r2SCAN predicts that Er₃Si₅ (112̄0) (space group P6̄2m) has a surface energy of 1.09 J/m^2.

r2SCAN predicts that Vac_N (q = 0) in HfTm₄N₅ (space group I4/m) (μ_N at the N-rich limit) has a defect formation energy of 4.64 eV.

r2SCAN gives Ru₄₈W₁₅Y (space group Fmm2) a mass density of 14.08 g/cc, a cohesive energy per atom of 6.68 eV atom⁻¹ and a DOS at EF of 1.08 per eV per atom.

r2SCAN predicts that FeY₁₅Ge₁₆O₅₆ (space group Cm) (remark: the magnetic order is undecided) has a maximum local moment m_max of 3.78 μ_B and a saturation magnetization of 0.06 T.

r2SCAN gives MnCr2O4 (space group Fd-3m) an atomic volume of 10.7 A^3/atom. Experimentally, it has a volume of 10.72 Å³/atom (diffraction).

r2SCAN+rVV10 predicts that brannerite-type zinc metavanadate (111) has a surface energy of 0.90 J/m^2.

r2SCAN predicts that Sc4PdTe (space group P21/m) has a net magnetization of 0.00 μB per atom.

band alignment (HSE06, as a correction to r2SCAN) gives the (010) surface of Sr4LaO(BO3)3 (space group Cm) (remark: from the mean of two faces 0.4 eV apart; a learned potential puts a cut that couldn't be used 0.28 J/m² lower) a conduction-band discontinuity ΔEC with respect to GaN (HSE06 hybrid functional) of 2.75 eV, a HSE06 valence band offset (hole barrier) from GaN of -0.23 eV and a HSE06 barrier min(Φe, Φh) for injection from GaN at the most stable surface of -0.23 eV.

r2SCAN+U gives Ta₁₆SnNi₇O₄₈ (space group C2/m) a mass density of 8.49 g/cc.

PBEsol gives Y₅CS₄ (space group I4/m) a γ (most stable face and termination) of 0.74 J/m^2 and a work function of the most stable termination of the lowest-energy surface of 2.49 eV.

r2SCAN gives Mg₇SiN₆ (121) (space group Ibam) a surface energy of 1.64 J/m^2.

r2SCAN predicts that wurtsalt ZrZnN₂ has a mass density of 6.24 g/cc, an energy relative to the most stable decomposition products of -57 meV per atom and a cohesive energy per atom of 5.31 eV atom⁻¹.

HSE06 predicts that Vac_O (q = 0) in CsAlO₂ (caesium aluminate) (space group Fd3̄m) has a change in total cell magnetization due to one vacancy of 0.00 μ_B.

r2SCAN gives Hf₂Sm₂O₇ (space group Fd3̄m) an electron polaron level depth (E_CBM − ε_pol) of 2.30 eV and a self-trapping energy of the electron polaron of 0.75 eV.

r2SCAN+U predicts that ZrWO4 (space group I41/amd) has a net magnetization of 0.33 μB per atom.

RPA, on RPBE's structures gives Ta₃ZrC₄ (001) (space group I4/mmm) (sites: 1) an E_ads^RPA(CO) of -0.62 eV.

r2SCAN predicts that La₃Ge₅ (100) (space group Fdd2) has a surface energy of 0.87 J/m^2.

RPBE gives Au₄La (110) (space group I4/mmm) (slab: large) an E_ads(H) from RPBE of 0.238 eV, a RPBE-calculated adsorption energy E_ads for CO of -0.28 eV and a relative adsorption energy Ead(H) − Ead(CO) at the RPBE level of 0.52 eV.

the study of adsorption in HSE06 (starting from r2SCAN+rVV10's structures) predicts that Cu₂BaGeS₄ (101̄4) (space group P3₁21) has a H adsorption energy (HSE06) of -1.39 eV.

r2SCAN gives Mo₄Zr₉B (0001) (space group P6₃/mmc) a surface energy of 2.28 J/m^2.

r2SCAN predicts that Pd₇Sm₈Sb₁₇ (space group I4̄m2) (spin-restricted) has a mass density of 8.52 g/cc and a DOS at EF of 0.374 per eV per atom.

RPBE predicts that As₂TeSe₂ (010) (space group P2₁/c) has an E_ads(C) from RPBE of 3.73 eV.

r2SCAN+D4 gives ZrTe₅ (zirconium pentatelluride) (space group Cmcm) a sliding energy barrier of 2.95 meV Å⁻² and a sliding energy barrier (higher value if there are two interlayer gaps) of 2.95 meV Å⁻².

r2SCAN gives PrCu2Ge2 (space group I4/mmm) a ΔHf of -0.58 eV atom⁻¹.